Calculated properties

Q: What does AM05 give for orthorhombic CaMgRh$_2$O$_2$ in Fmmm, orthorhombic?
A: The DOS within ~0.4 eV of E$_F$ is 0.694 states/eV per atom.

Task: estimate the rMS-RPBEl result for tetragonal InSn in P4/mmm, tetragonal (at 1 GPa).
Answer: DOS within ~0.2 eV of E$_F$ 0.495 states/eV per atom and mean Fermi speed 12.02 10⁵ m/s

Q: What does SCAN give for Mg2ZnTe3 in P63/mcm?
A: The mean atomic volume is 27 A^3/atom.

Task: estimate the DFT (r2SCAN) result for cubic ScZn$_5$ in F-43m, cubic.
Answer: min. optical phonon freq. at Γ (imag. as negative) 74.82 cm-1

Q: What does rVV10 give for monoclinic ordered Sb$_2$STe$_{0.5}$Se$_{1.5}$ in Pm, monoclinic?
A: The formation enthalpy is -0.3 eV atom⁻¹.

Task: estimate the hybrid DFT (HSE06) result for SrCr2C2 in I4/mmm (remark: without LO-TO splitting).
Answer: maximum zone-center phonon frequency (no LO-TO splitting) 584 cm-1

Task: estimate the DFT (PBEsol) result for tetragonal Pt$_2$FePd$_5$ in I4/mmm, tetragonal.
Answer: mean atomic volume 14 A^3/atom

Q: What does DFT (PBEsol) give for tetragonal ordered TaVSi$_2$Sb$_{0.5}$P$_{1.5}$ in I4mm, tetragonal?
A: The mean atomic volume is 15 A^3/atom.

Task: estimate the DFT-LDA result for cubic HfRuCoAl in F-43m, cubic.
Answer: min. optical phonon freq. at Γ (imag. as negative) 205.1 cm-1

Q: What does TASK give for Nb2Au3 in Fmmm?
A: The DOS within ~0.4 eV of E$_F$ is 0.632 states/eV per atom.

Task: estimate the vdW-DF2 result for V4Se5S3 in Cm.
Answer: mean atomic volume 23 A^3/atom

Task: estimate the hybrid DFT (HSE06) result for orthorhombic Ti$_2$VSi$_3$ in Amm2, orthorhombic.
Answer: Debye temperature (elastic) 632.2 K

Q: What does SevenNet-l3i5 (machine-learned potential) give for Cs2NaInCl4 in P2/m (remark: without LO-TO splitting)?
A: The maximum zone-center phonon frequency (no LO-TO splitting) is 158 cm-1.

Task: estimate the PBEsol+D3 result for Mg2CdZnSe4 in I-42m.
Answer: theoretical band-gap energy 1.5 eV

Task: estimate the hybrid DFT (HSE06) result for monoclinic ordered Sc$_2$Te$_{0.5}$Se$_{2.5}$ in C2, monoclinic.
Answer: crystallographic density D$_x$ 4.624 g/cc, mean nearest-neighbour (NN) spacing 2.689 angstrom, cell parameter a 11.85 angstrom, lattice parameter b 6.835 angstrom, c-axis lattice parameter 7.460 angstrom and β (conventional cell) 123.4 deg

Q: What does Hartree-Fock give for tetragonal B$_2$PAs in P-4m2, tetragonal (+4.5% shear strain between [100] and [001])?
A: The theoretical band-gap energy is 7.1 eV.

Task: estimate the optB88-vdW+SOC result for CrAu3 in Pm-3m.
Answer: net magnetic moment μ 1.1 μB/atom

Task: estimate the mTASK result for Ga4PAs3 in P-4m2 (on the lattice of Al4PAs3).
Answer: theoretical direct band gap 1.855 eV
Experimentally, Ga4PAs3 (alloy, F-43m) has a band gap of 1.72 eV (film, photoluminescence).

Q: What does DFT (r2SCAN) give for tetragonal Ag$_3$PO$_4$ in I-42m, tetragonal?
A: The formation enthalpy is -1.2 eV atom⁻¹.
As measured, Ag3PO4 (P-43n) has a formation enthalpy of -988.31 kJ/mol.

Q: What does TM give for trigonal In$_4$NAs$_3$ in P3m1, trigonal?
A: The DOS within ~0.2 eV of E$_F$ is 0.092 states/eV per atom.

Q: What does PET-OMat-S (machine-learned potential) give for orthorhombic Be$_3$HgS$_4$ in Cmmm, orthorhombic?
A: The mean atomic volume is 15 A^3/atom.

Q: What does WC give for hexagonal CaMoB$_4$ in P6/mmm, hexagonal?
A: The theoretical band-gap energy is 0.0 eV.

Task: estimate the PET-MAD-S 1.6 (machine-learned potential) result for rhombohedral ordered Cd$_{0.75}$Hg$_{0.25}$Te in R3m, rhombohedral.
Answer: mean atomic volume 35 A^3/atom

Task: estimate the DFT (r2SCAN) result for Mg2LaPtGa in I4mm.
Answer: formation enthalpy -0.7 eV atom⁻¹